Computed values

compound	symmetry	system	method	remark	result	expt.
Sc6S5	C2/m	-	r²SCAN	-	K0 96 GPa	-
tetragonal V5Mn4Os	P4/mmm	-	r²SCAN	-	enthalpy of formation -0.25 eV atom⁻¹	-
TaVC	P3m1	-	r²SCAN	-	enthalpy of formation -0.58 eV atom⁻¹	-
monoclinic RbCrV2O7	P2/c	(100) surface	r2SCAN+rVV10	-	electron affinity χ from a semilocal functional 2.25 eV; ionization potential (semilocal DFT) 3.56 eV	-
AlSb	-	-	r2SCAN+rVV10	-	volume per atom 29.2 Å³/atom	volume 28.86 Å³/atom (diffraction)
monoclinic Sc2GeTe4	C2/m	-	r²SCAN	-	enthalpy of formation -1.00 eV atom⁻¹	-
tetragonal CuAl3P2Se2	P-4m2	-	r2SCAN+rVV10, without spin-orbit coupling, averaged at 300 K, over all directions	-	average hole effective mass 1.26 m_0	-
rhombohedral RbNa2Ag3P2	R-3m	-	r2SCAN+rVV10	-	theoretical electronic band gap 0.83 eV	-
triclinic PdIr7N16	P1	-	r²SCAN	-	K0 343 GPa	-
trigonal ordered Mg0.125Zn0.875O	P3m1	-	HSE06	-	theoretical electronic band gap 2.80 eV	-
PbCu2SiS4	P3221	(10-10) surface	r²SCAN	-	adsorption energy of intact H2 (r²SCAN) -0.17 eV	-
hexagonal CaSO4	P6222	-	r²SCAN	-	volume per atom 14.7 Å³/atom	volume 14.72 Å³/atom (diffraction)
tetragonal Ta3Si4	I4/mmm	-	r²SCAN	-	shear elastic modulus 135 GPa; modulus of elasticity 328 GPa	-
monoclinic Gd2W4O15	P21/c	(010) surface	r2SCAN+U	-	H2O adsorption energy at a metal or metalloid cation site -1.40 eV; NH3 adsorption energy at a metal or metalloid cation site -1.40 eV; cation-site adsorption energy of H2O relative to that of NH3 0.00 eV	-
tetragonal RuTaO4	I41md	-	r2SCANh	-	theoretical minimum direct energy gap 1.55 eV; density 8.56 g/cm3; decomposition energy (negative if stable) 7 meV atom⁻¹	-
LiNO3	R-3c	-	r2SCAN+rVV10	-	enthalpy of formation -1.09 eV atom⁻¹	formation enthalpy -115.47 kcal/mol (298 K)
tetragonal Sc5GaS4	I4/m	-	r²SCAN	-	K0 95 GPa	-
monoclinic La2Ir2Ga	C2/c	-	r²SCAN	-	enthalpy of formation -0.85 eV atom⁻¹	-
Mg3Al2N4	C2/c	(100) surface	r²SCAN	-	specific surface energy 1.24 J/m²	-
rhombohedral Zr4MoC5	R3m	no spin	r²SCAN	-	density 6.94 g/cm3; atomization energy per atom 7.43 eV atom⁻¹; total DOS at the Fermi energy 0.112 per eV per atom	-
tetragonal ZrRhCu2	I4/mmm	-	r2SCAN+rVV10	-	total magnetic moment per atom 0.00 μ_B/atom	-
monoclinic CuGe2As3	Cc	-	r2SCAN+rVV10	-	degree of elongation of the equilibrium particle shape 1.01; equilibrium crystal shape (ECS) flatness 1.04; Wulff-shape surface energy Σγ_hkl A_hkl/ΣA_hkl 0.877 J/m²; E_f of a 5 nm nanoparticle 0.092 eV atom⁻¹; Wulff crystal sphericity 0.96	-
cubic Tm4Rh7Ge6	Im-3m	-	r²SCAN	-	K0 154 GPa	-
monoclinic Ta2Nb2C3	C2/m	(201) surface	r²SCAN	-	specific surface energy 2.36 J/m²	-
GdMgNi4	F-43m	-	r²SCAN	-	total magnetic moment per atom 1.06 μ_B/atom	-
magnesite (MgCO3)	R-3c	-	r2SCAN+rVV10	-	volume per atom 9.2 Å³/atom	volume 9.30 Å³/atom (diffraction)
chalcopyrite AgAlSe2	-	-	r2SCAN+rVV10	-	DOS effective mass of electrons mde 0.17 m_0; hole DOS mass 1.43 m_0; smallest splitting between the lowest and next conduction bands near the conduction band minimum 0.94 eV; smallest principal value of the conduction-band effective mass tensor 0.16 m_0; largest principal value of the conduction-band effective mass tensor 0.17 m_0; magnitude of the exchange splitting of the conduction band edge 0.00 eV	-
monoclinic Hf15Ge16Bi	Cm	-	r²SCAN	-	enthalpy of formation -0.55 eV atom⁻¹	-
zinc-blende GaN	-	-	r2SCAN+rVV10	no self-trapped carrier was found	self-trapping energy of the hole polaron 0.00 eV	-
Ag2MgGeS4	Pc	-	HSE06	-	theoretical electronic band gap 2.57 eV	-
orthorhombic Cs3Hg4	Immm	-	r2SCAN+rVV10	-	volume per atom 43.5 Å³/atom	-
hexagonal Sc6FeAs2	P-62m	(10-10) surface	r²SCAN	-	adsorption energy of intact H2 (r²SCAN) -0.15 eV	-